Simulation summary

ordered Zr0.5Ti0.5O2 (No. 115) | DFT (PBE) | volume: 11 Å³/atom
A-type Y2O3 (P-3m1) | PET-OMat-S (machine-learned potential) | volume: 14 Å³/atom; vs observed: Y2O3 (Ia-3): volume = 15.07 Å³/atom (298 K, diffraction)
hexagonal NiTe, -1% equibiaxial strain in (0001) | DFT (PBEsol) | volume: 18 Å³/atom; vs observed: unstrained NiTe (P63/mmc): volume = 18.45 Å³/atom (diffraction)
MoSeS (C2/m), -1% biaxial strain in the (100) plane | PBE+D3(BJ) | volume: 18 Å³/atom
Be15Nb6Ni8 (No. 225) | DFT (PBE) | volume: 11 Å³/atom
CsAgO (No. 139), under 4 GPa pressure | DFT (PBEsol) | volume: 23 Å³/atom; vs observed: CsAgO (I4/mmm) at ambient pressure: volume = 26.96 Å³/atom (diffraction)
SnPbSeTe (P4/mmm), -1.5% uniaxial strain along [001] | rev-vdW-DF2 | volume: 32 Å³/atom
NiCoSi (No. 62) | rVV10 | volume: 11 Å³/atom
Mg2LaNbO6 (No. 225) | DFT (PBEsol) | volume: 15 Å³/atom
ordered Cs0.5Rb0.5 (No. 123), -2.4% equibiaxial strain in (001) | optB86b-vdW (remark: doubtful: it relaxed to a cell whose proportions differ from the given one's by over 8%) | volume: 93 Å³/atom
Ta2NbPAs2 (No. 6) | SevenNet-l3i5 (machine-learned potential) | volume: 18 Å³/atom
CoCu3 (No. 65) | DFT (PBEsol) | volume: 11 Å³/atom
Ca2PF (No. 164) | DFT (PBE) | volume: 23 Å³/atom
SnO2 (No. 154) | r2SCAN meta-GGA | volume: 17 Å³/atom; vs observed: SnO2 (P42/mnm): volume = 11.92 Å³/atom (diffraction)
K2TaVO6 (No. 123), under 4 GPa pressure | DFT (PBEsol) | volume: 12 Å³/atom
CuAu-ordered GaAs0.5Sb0.5 | r²SCAN+D3(BJ) | volume: 25 Å³/atom